Computed values

* Ti2WIn (P4/mmm): r2SCAN meta-GGA ΔHf -0.23 eV per atom
* As2Se3 (arsenic triselenide) (#166), +2.4% isotropic strain within the (0001) plane: DFT-LDA average volume per atom 22.1 Å³/atom [lab value: unstrained As2Se3 (P21/c): volume = 25.62 Å³/atom (diffraction)]
* Rh2CdHg3 (Cmmm): HSE06 hybrid DFT lowest zone-centre optic mode frequency (negative when imaginary) 61.50 cm-1
* Mg2SnO4 (Imma): r2SCAN meta-GGA (remark: without LO-TO splitting) highest phonon wavenumber at q = 0 (without LO–TO splitting) 738 cm-1
* TaMoN (#129), with the lattice vectors of ZrTaN: mBEEF DOS within ~0.2 eV of EF 0.599 states/eV per atom
* CdAuBaGe2 (#119): GGA-PBEsol calculated bandgap energy 0.00 eV
* CdGe2Cl6 (#12): DD-RSH-CAM+SOC calculated direct band gap 5.077 eV
* NbScSrBaO6 (#8): evGW@r2SCAN calculated direct band gap 5.316 eV
* In2SrBa2AsP3 (#8): r2SCAN+D3(BJ) ΔHf -1.02 eV per atom
* AlZn2Mo (#123): r2SCAN+SOC average volume per atom 14.2 Å³/atom
* ordered KLiCdSe1.5S0.5 (#5), with the lattice vectors of Rb2Li2Cd2Se3S: GGA-PBEsol (remark: without LO-TO splitting) highest phonon wavenumber at q = 0 (without LO–TO splitting) 341 cm-1
* half-Heusler PtMgSb: GGA-PBEsol lowest zone-centre optic mode frequency (negative when imaginary) 137.3 cm-1
* Zn3MgSr (#119): HSE06 hybrid DFT (remark: doubtful: it includes the strain energy of another functional's geometry) ΔHf -0.16 eV per atom
* Ir2NbZr2 (#71), with the lattice vectors of Zr2NbCo2: GGA-PBEsol DOS within ~0.2 eV of EF 0.746 states/eV per atom
* Nb3MoC2N2 (#123): PET-OMat-S (machine-learned potential) (remark: without LO-TO splitting) highest phonon wavenumber at q = 0 (without LO–TO splitting) 536 cm-1
* KSeO2Br (P21/m): HSE06 hybrid DFT average volume per atom 26.8 Å³/atom
* CuNi2PdSc4 (#166): HSE06 hybrid DFT DOS within ~0.2 eV of EF 0.474 states/eV per atom
* NbTi3N4 (Pmmm): HISS calculated bandgap energy 0.00 eV
* ordered Mg0.25Zn0.75Te0.5S0.25Se0.25 (#38): SevenNet-l3i5 (machine-learned potential) ΔHf -0.71 eV per atom
* orthorhombic zinc silicon nitride, +1.8% [001]/[100] shear strain: optB86b-vdW calculated bandgap energy 3.44 eV
* In2ScYN4 (#12), +1.2% isotropic strain within the (001) plane: r2SCAN+rVV10 average volume per atom 12.9 Å³/atom
* Cs3AsS3 (#160): PET-MAD-S 1.6+D3(BJ) (machine-learned potential) lowest zone-centre optic mode frequency (negative when imaginary) 45.80 cm-1
* PbCdSSe (#160): HSE06 hybrid DFT calculated bandgap energy 1.57 eV
* MgScTiCSn (#47), uniaxial [010] strain of +2.25%, laterally clamped: HSE06 hybrid DFT lowest zone-centre optic mode frequency (negative when imaginary) 119.9 cm-1
* TiRh2Al (I4/mmm): HSEsol+SOC calculated bandgap energy 0.00 eV
* AlCo3Zr2 (#166): r2SCAN meta-GGA DOS within ~0.4 eV of EF 0.950 states/eV per atom
* AlNi4Sc (#65): r2SCAN meta-GGA average volume per atom 13.0 Å³/atom
* ZnMg2O3 (#9), +1.2% isotropic strain within the (001) plane: r2SCAN+D4 one-third of the trace of the high-frequency dielectric tensor 3.226, zero-frequency electronic refractive index (directional average) 1.796
* PtRh (#123): DFT-LDA DOS within ~0.2 eV of EF 1.696 states/eV per atom, intraband plasma frequency ωp (isotropic average) 9.378 eV, bare in-plane plasma frequency ωp,ab 9.232 eV, c-axis Drude plasma frequency 9.662 eV, direction-averaged ρλ 3.173 10⁻¹⁶ Ω m², in-plane ρλ product 3.241 10⁻¹⁶ Ω m²
* CsKS (#194): r2SCAN meta-GGA average electron effective mass 0.33 m_e
* PbCa4Te5 (#139), at 0.5 gigapascals: r2SCAN meta-GGA lowest zone-centre optic mode frequency (negative when imaginary) 29.23 cm-1, one-third of the trace of the high-frequency dielectric tensor 8.427, zero-frequency electronic refractive index (directional average) 2.903
* In3Al3Sb2As4 (P3m1): SCAN calculated direct band gap 0.376 eV